{"formula": "Zr2NiGeSi", "sg": "C2/m, monoclinic", "xc": "HSE06 hybrid DFT", "volume [Å³/atom]": 16.3}
{"formula": "Cu4B4TeSSe6", "sg": "P1, triclinic", "xc": "BEEF-vdW", "volume [Å³/atom]": 17.8}
{"formula": "In5Te6", "sg": "C2/m, monoclinic", "case": "ε_biax = -1.5% in the (010) plane", "xc": "r2SCAN meta-GGA", "volume [Å³/atom]": 30.6}
{"formula": "FeRuPt4Ni4", "sg": "P4mm, tetragonal", "xc": "PET-OMat-S (machine-learned potential)", "volume [Å³/atom]": 13.2}
{"formula": "inverse Heusler Ti2FeGa", "sg": "F-43m", "xc": "r2SCAN meta-GGA", "volume [Å³/atom]": 13.8}
{"formula": "HfNi2Al5", "sg": "I4/mmm, tetragonal", "xc": "CHGNet 0.3.0 (machine-learned potential)", "volume [Å³/atom]": 14.5}
{"formula": "TiZrVTe6", "sg": "Cm, monoclinic", "case": "ε_biax = +1.6% in the (001) plane", "xc": "r2SCAN+rVV10", "volume [Å³/atom]": 28.8}
{"formula": "La3Au2Si4", "sg": "C2/m, monoclinic", "xc": "DFT (PBEsol)", "volume [Å³/atom]": 22.1}
{"formula": "Cd3Be5Se4Te4", "sg": "R3m, rhombohedral", "xc": "PET-OMat-S (machine-learned potential)", "volume [Å³/atom]": 24.5}
{"formula": "Fe2VCSn", "sg": "P4/mmm, tetragonal", "xc": "r2SCAN meta-GGA", "remark": "not the ground state", "volume [Å³/atom]": 12.5}
{"formula": "LiY2Cu2", "sg": "P4/mbm", "case": "at 4 GPa", "xc": "HSE06 hybrid DFT", "volume [Å³/atom]": 20.4}
{"formula": "SrMoF6", "sg": "R-3m, rhombohedral", "xc": "DFT (PBEsol)", "volume [Å³/atom]": 13.5}
{"formula": "Sr2Rh4NiSb3", "sg": "P-4m2", "xc": "MACE-MPA-0 (machine-learned potential)", "volume [Å³/atom]": 21.1}
{"formula": "NaInS2", "sg": "I-42d, tetragonal", "xc": "PET-OMat-S (machine-learned potential)", "volume [Å³/atom]": 27.6, "experiment": "NaInS2 (R-3m): volume = 20.76 Å³/atom (diffraction)"}
{"formula": "PbSrBiSbO6", "sg": "F-43m, cubic", "xc": "r2SCAN meta-GGA", "volume [Å³/atom]": 15.3}
{"formula": "TiAuAl", "sg": "P63/mmc, hexagonal", "case": "ε_biax = -1.5% in the (10-10) plane", "xc": "EAM (force field)", "volume [Å³/atom]": 17.6}
{"formula": "In7As3Sb4", "sg": "R3", "xc": "r2SCAN meta-GGA", "volume [Å³/atom]": 32.2}
{"formula": "YSH", "sg": "P-6m2, hexagonal", "xc": "SevenNet-l3i5 (machine-learned potential)", "volume [Å³/atom]": 15.3}
{"formula": "Cd3ZnSSe3", "sg": "P3m1", "case": "+1.5% uniaxial strain along [1-100]", "xc": "HSE06 hybrid DFT", "volume [Å³/atom]": 26.8}
{"formula": "SrPd5Ge2", "sg": "Immm, orthorhombic", "case": "at 12 gigapascals", "xc": "MACE-MPA-0 (machine-learned potential)", "volume [Å³/atom]": 16.7}
{"formula": "BaNa2GeSSe3", "sg": "Cmm2", "xc": "DFT (PBEsol)", "volume [Å³/atom]": 25.6}
{"formula": "Cu4Cd2Ge2SeSTe6", "sg": "Cm, monoclinic", "case": "ε_biax = -1.5% in the (001) plane", "xc": "N12", "volume [Å³/atom]": 25.9}
{"formula": "TiRuSi", "sg": "Pnma, orthorhombic", "case": "-2% uniaxial strain parallel to [010]", "xc": "HSE12s", "volume [Å³/atom]": 14.1, "experiment": "unstrained TiRuSi (Ima2): volume = 14.16 Å³/atom (diffraction)"}
{"formula": "Cu2ZnSiSe2Te2", "sg": "C2, monoclinic", "xc": "HSE06 hybrid DFT", "volume [Å³/atom]": 24.1}